Computed values

[HSE06] β-BaCu2S2, +2% axial strain in the [100] direction: calculated direct band gap = 1.241 eV; vs lab value: unstrained BaCu2S2 (α, Pnma): band gap = 2.3 eV
[HSE06@PBE] BaPI in Cc, -2.4% biaxial strain in the (100) plane: calculated direct band gap = 0.723 eV
[HSE03] GeBiSbTe4 in I-4m2 (remark: doubtful: the step to a band edge, which was taken from another method's bands, may not hold here): calculated direct band gap = 0.223 eV; vs lab value: GeBiSbTe4 (trigonal, R-3m): band gap = 0.2 eV
[HSEsol] SnGeO4 in P-421m: calculated direct band gap = 2.721 eV
[HSE06] ordered Cd0.5Zn1.5SnO3 in Pmm2: calculated direct band gap = 0.952 eV
[PBE0] perovskite-type RbNbO3 in Amm2, +2.4% axial strain in the [001] direction: calculated direct band gap = 5.386 eV
[PBEsol] TiSiO4 in I41md: calculated direct band gap = 1.567 eV
[PBE0@PBE] GeBi2Sb2Te7 in P3m1, -0.8% biaxial strain in the (0001) plane (remark: doubtful: the step to a band edge, which was taken from another method's bands, may not hold here): calculated direct band gap = 0.939 eV
[HSE03] chalcopyrite ZnGeAs2 in I-42d, +3% isotropic strain within the (001) plane: calculated direct band gap = 0.518 eV; vs lab value: unstrained ZnGeAs2 (I-42d): band gap = 1.15 eV
[HSE06@PBE] NaLiTa2O6 in Cmmm: calculated direct band gap = 4.638 eV
[GW (G0W0 from PBE)] ReO3-type WO3, (001) in-plane biaxial strain of +1%, no out-of-plane cell relaxation: calculated direct band gap = 2.132 eV; vs lab value: unstrained WO3 (P21/c): smallest direct gap = 3.5 eV (direct optical gap, photoelectrochemical)
[HSE06@PBE] ZrS2, sheet, uniaxial strain ε_yy = +2.4%, y in-plane and ⊥ shortest lattice vector: calculated direct band gap = 2.691 eV
[HSE06@PBE] ordered W0.25Mo0.75Se0.5Te1.5 in P3m1, +1.5% [0001] uniaxial strain, lateral dimensions fixed: calculated direct band gap = 1.363 eV
[GW (G0W0 from PBEsol)] MgZnSeTe in Pmm2, +1.5% biaxial strain in the (001) plane: calculated direct band gap = 2.250 eV
[HSE06] Al6PAs2Sb3 in Pm: calculated direct band gap = 1.221 eV
[PBE] PbZnSSe in R3m: calculated direct band gap = 1.464 eV
[HSE06@PBE] Ga2AlN3 in P3m1, ordered, space group P3m1, 33% unlike pairs: calculated direct band gap = 3.517 eV; vs lab value: Ga2AlN3 (alloy, P63mc): band gap = 4.09 eV (film, photoluminescence peak)
[HSE06] ordered Mg0.5Cd0.5Cl2, sheet, uniaxial strain ε_yy = +2%, y in-plane and ⊥ shortest lattice vector: calculated direct band gap = 5.847 eV
[revPBE+D3] MgCdZnO3 in P3m1, +1.5% uniaxial strain along [0001]: calculated direct band gap = 0.585 eV
[HSE06@PBE] MoSnSi in P3212, -1% isotropic strain within the (0001) plane: calculated direct band gap = 0.906 eV
[HSE06] Na2YAuCl6 in Fm-3m, at 6 GPa: calculated direct band gap = 3.555 eV
[PBEsol] zinc blende ZnS: calculated direct band gap = 2.087 eV; vs lab value: band gap = 3.6 eV (β, 0 K)
[WC] Cd3Mg3S5Se in P3m1: calculated direct band gap = 1.565 eV
[HSE06@PBE] ordered Ge0.25Si0.75 in Pmn21, (010) in-plane biaxial strain of +3%, no out-of-plane cell relaxation: calculated direct band gap = 1.070 eV